Q: What does CAM-B3LYP give for trigonal Cd2ZnS2Te (space group P3m1)?
A: The calculated Eg is 3.0 eV.

Task: estimate the DD-RSH-CAM result for Ba4AlGa3O10 (space group Fmm2).
Answer: calculated Eg 4.0 eV

Task: estimate the HSE06+D3(BJ) result for rhombohedral Hf2SnSe6 (space group R-3).
Answer: calculated Eg 0.5 eV

Task: estimate the DFT (PBEsol) result for BaLaCu2Sn2 (space group P-3m1).
Answer: calculated Eg 0.0 eV

Q: What does HSE06+D3(BJ) give for CdI2-type zirconium(IV) selenide?
A: The calculated Eg is 1.0 eV.
In experiments on ZrSe2 (P-3m1), the band gap is 1.18 eV.

Q: What does DFT-LDA give for La2GeMoO8 (space group I-4) (+2.4% biaxial strain in the (001) plane, other dimensions held)?
A: The calculated Eg is 2.4 eV.

Q: What does AM05 give for rhombohedral Ga3Al2P2Sb3 (space group R3m) ((0001) plane strained biaxially by -0.5%)?
A: The calculated Eg is 0.3 eV.

Task: estimate the PBE0 result for tetragonal AgScGeO4 (space group I-4).
Answer: calculated Eg 4.4 eV

Task: estimate the r²SCAN-L result for Pt2Mo-type VNi2 (space group Immm) (-1.6% biaxial strain in the (001) plane).
Answer: calculated Eg 0.0 eV

Task: estimate the HISS result for orthorhombic In3VO4 (space group Imm2).
Answer: calculated Eg 1.8 eV

Q: What does PBEsol+D3(BJ) give for Ag4Br2I3Cl3 (space group Cm)?
A: The calculated Eg is 0.0 eV.

Task: estimate the sX-LDA result for tetragonal SrCu2O2 (space group I4_1/amd) (+1.6% uniaxial strain parallel to [110]).
Answer: calculated Eg 3.4 eV
Measurements on unstrained SrCu2O2 (tetragonal, I41/amd) find a band gap of 3.3 eV (direct).

Q: What does SCAN give for orthorhombic Cs2TiSe3 (space group Cmcm)?
A: The calculated Eg is 1.2 eV.

Task: estimate the optB88-vdW result for tetragonal ZrPtNiZn (space group I-4m2).
Answer: calculated Eg 0.0 eV

Task: estimate the HSE06 hybrid DFT result for trigonal KNaSbH (space group P3m1).
Answer: calculated Eg 1.5 eV

Task: estimate the HSEsol result for monoclinic Ca3N2 (tricalcium dinitride) (space group C2/m).
Answer: calculated Eg 2.5 eV
Measurements on Ca3N2 (α, anti-bixbyite, Ia-3) find a band gap of 1.55 eV.